DFT results

TlGa2(OH)6F3 [P-3c1] / HSE06+D3 / volume per atom: 9.4 Å³/atom
Mg2Zn2TeS3 [P-4m2] / DFT-r2SCAN / volume per atom: 23.3 Å³/atom
Ag₁₆Cd₇Mn₂Sn₇Te₂₄S₆I₂ [Cm] / r2SCAN+rVV10 / volume per atom: 31.2 Å³/atom
Yb₂ScTaO₆ [P2₁/c] / DFT-r2SCAN / volume per atom: 12.2 Å³/atom
K6Na3Al3Sb2As4 [Ibam] / r2SCAN+rVV10 / volume per atom: 28.5 Å³/atom
K₂MgZnAs₂ [Ibam] / r2SCAN+rVV10 / volume per atom: 24.9 Å³/atom
MnIn₂I₄ [I4̄2m] / r2SCAN+U+rVV10 / volume per atom: 40.4 Å³/atom
PtCd₄ [Im3̄m] / DFT-r2SCAN / volume per atom: 24.1 Å³/atom
RbGa4Ge [Pmn21] / r2SCAN+rVV10 / volume per atom: 23.9 Å³/atom
CaMnFeO₄ [Pnma] / r2SCAN+U / volume per atom: 10.7 Å³/atom
La7Ni16 [I-42m] / DFT-PBEsol / volume per atom: 16.0 Å³/atom [measured: volume 17.06 Å³/atom (diffraction)]
Li₂Ni₃₁O₃₂ [Cmmm] / r2SCAN+U / volume per atom: 9.1 Å³/atom
BiAsO3 [P-1] / r2SCAN+rVV10 / volume per atom: 16.6 Å³/atom
Ag₃MgAl₃S₇ [R3] / DFT-r2SCAN / volume per atom: 21.6 Å³/atom
LaCrTeO₆ [P3̄1c] / DFT-r2SCAN / volume per atom: 13.4 Å³/atom
PbGe₂₄Si₁₁O₇₂ [P222] / DFT-r2SCAN / volume per atom: 15.2 Å³/atom